Calculated properties

- hexagonal BaNiS₃ (space group P6₃/mmc, No. 194): DFT (r2SCAN) (remark: doubtful: the average over energy may be far from the value at the Fermi level itself, and can even change the other way) DOS within ~0.2 eV of EF 0.163 states/eV per atom
- PtMn (space group P4/mmm), +2.25% biaxial strain in the (110) plane, other dimensions held: LDA (VWN) net magnetic moment μ 0.0 Bohr magnetons per atom
- BaAgGa3 (space group I4mm): optB88-vdW formation energy -0.4 eV atom⁻¹
- trigonal Hf₂S (space group P3̄m1, No. 164): DFT (r2SCAN) average volume per atom 19 Å³ per atom
- tetragonal Y₂ZrP₃ (space group I4/mmm, No. 139), +1% (001) biaxial strain: hybrid DFT (HSE06) lowest Γ-point phonon frequency excluding acoustic modes (imaginary reported as negative) 106.2 cm-1
- trigonal Ba₃Hf₂PbO₉ (space group P3̄m1, No. 164): SevenNet-l3i5 (machine-learned potential) lowest Γ-point phonon frequency excluding acoustic modes (imaginary reported as negative) 80.67 cm-1
- HfMnAu4 (space group C2/m), +3% shear strain between [010] and [100]: DFT (r2SCAN) DOS within ~0.2 eV of EF 0.320 states/eV per atom, spin polarisation in the vicinity of the Fermi level 20.09 %, largest local spin magnetic moment μ_spin 4.354 μB, energy relative to the unstrained structure 3.505 meV atom⁻¹, shear stress component 2.089 GPa
- monoclinic CaSF₆ (space group C2, No. 5): PET-MAD-S 1.6+D3(BJ) (machine-learned potential) (remark: doubtful: it relaxed to a cell whose proportions differ from the given one's by over 8%) Voigt–Reuss–Hill shear modulus 14.30 GPa, Young's modulus (Voigt–Reuss–Hill average) 37.03 GPa, Poisson's ratio (Hill) 0.294, polycrystalline P-wave velocity 4.108 km s⁻¹, polycrystalline transverse sound velocity 2.217 km s⁻¹, Debye temperature from elastic constants 311.2 K
- L12 Pt3Ag (space group Pm-3m), +0.8% biaxial strain in the (001) plane: hybrid DFT (HSE06) lowest Γ-point phonon frequency excluding acoustic modes (imaginary reported as negative) 119.7 cm-1
- TaWMoP3 (space group R3): GAM DOS within ~0.2 eV of EF 0.447 states/eV per atom
- BaCuAuF6 (space group C2): r2SCAN+D3(BJ) net magnetic moment μ 0.0 Bohr magnetons per atom
- orthorhombic RhAsSe (space group Pca2₁, No. 29), at the lattice parameters of RhAsS: DD-RSH-CAM+SOC calculated direct gap Eg,dir 2.022 eV
- Cu2NiSn (space group P4/mmm): MACE-MPA-0 (machine-learned potential) formation energy 0.0 eV atom⁻¹; vs observed: Cu2NiSn (alloy, Fm-3m): formation enthalpy -56.39 kJ/mol (298 K, tin solution drop calorimetry)
- rhombohedral Pb₂Ge₂STe₃ (space group R3m, No. 160), +3.6% (0001) biaxial strain: hybrid DFT (HSE06) (remark: without LO-TO splitting) maximum zone-center phonon frequency (no LO-TO splitting) 190 cm-1
- monoclinic RhCuTe₄ (space group P2/m, No. 10), P = 4 GPa: MACE-MPA-0 (machine-learned potential) average volume per atom 23 Å³ per atom
- monoclinic La₂Al₂Se₃S (space group Cm, No. 8): PET-OMat-S+D3(BJ) (machine-learned potential) polycrystalline transverse sound velocity 2.651 km s⁻¹, Debye temperature from elastic constants 306.2 K
- trigonal Pb₃Sn₃S₄Se₂ (space group P3m1, No. 156), uniaxial [0001] strain of +1%: LAK (remark: doubtful: it relaxed to a cell whose proportions differ from the given one's by over 8%) calculated direct gap Eg,dir 1.053 eV
- wurtzite GaN (space group P63mc), +2% biaxial strain in the (10-10) plane: hybrid DFT (HSE06) calculated direct gap Eg,dir 2.883 eV, energy relative to the unstrained structure 11.42 meV atom⁻¹, average in-plane stress (σxx + σyy)/2 (tensile > 0) 7.783 GPa; vs observed: unstrained GaN (P63mc): band gap 3.4 eV (bulk)
- LuAlB2O6 (space group R-3): MACE-MPA-0 (machine-learned potential) formation energy -3.1 eV atom⁻¹
- orthorhombic LaYGa₂ (space group Amm2, No. 38): DFT (LDA) average volume per atom 24 Å³ per atom
- Fr2NbOF5 (space group I4mm), -4.5% uniaxial strain along [100], other dimensions held: DFT (r2SCAN) lowest Γ-point phonon frequency excluding acoustic modes (imaginary reported as negative) 45.82 cm-1, mean clamped-ion dielectric constant 2.298, static refractive index n(0) averaged over directions 1.516
- triclinic BaCaGe₄O₁₀ (space group P1, No. 1): rigid-ion Morse (force field) (remark: doubtful: the cell and its end members may not have kept one structure) ΔH_mix relative to CaGe₂O₅ (P1̄) and BaGe₂O₅ (P1̄) 4.275 meV atom⁻¹
- Sn2H3Br (space group Cmcm): DFT (LDA) (remark: doubtful: the gap is so narrow that the bands may be inverted) directional harmonic mean hole mass ⟨1/mh*⟩⁻¹ 0.172 m0
- Ti4Si3Ge (space group C2/m): PET-MAD-S 1.6 (machine-learned potential) average volume per atom 15 Å³ per atom
- trigonal Ba₃P₂O₂Se₆ (space group P3̄m1, No. 164), +1.5% (0001) biaxial strain: v2-sregTM calculated direct gap Eg,dir 1.264 eV
- triclinic AlGa₃S₆ (space group P1, No. 1): WC (remark: doubtful) directional harmonic mean hole mass ⟨1/mh*⟩⁻¹ 0.761 m0
- tetragonal MgAg₂SnS₄ (space group I4̄, No. 82): BEEF-vdW CBM effective mass 0.18 m0
- orthorhombic NbPd₂ (space group Immm, No. 71): OFR2 DOS within ~0.2 eV of EF 0.609 states/eV per atom, average Fermi velocity 5.567 10⁵ m/s
- cubic ScTiFe₄ (space group F4̄3m, No. 216): DFT (r2SCAN) (remark: doubtful; without LO-TO splitting) maximum zone-center phonon frequency (no LO-TO splitting) 365 cm-1
- monoclinic ScInCl₄Br₂ (space group C2, No. 5): DFT (LDA) formation energy -1.8 eV atom⁻¹
- rhombohedral BiFeO₃, -3% (0001) biaxial strain, out-of-plane dimension fixed: hybrid DFT (HSE06) lowest Γ-point phonon frequency excluding acoustic modes (imaginary reported as negative) 91.31 cm-1
- tetragonal CdSiN₂ (space group I4̄2d, No. 122), -2.25% (001) biaxial strain, out-of-plane dimension fixed: DFT (r2SCAN) average distance from each atom to its closest neighbor 1.854 Å, minimum first-shell distance around N 1.725 Å, longest center-to-vertex distance in the N coordination polyhedron 1.725 Å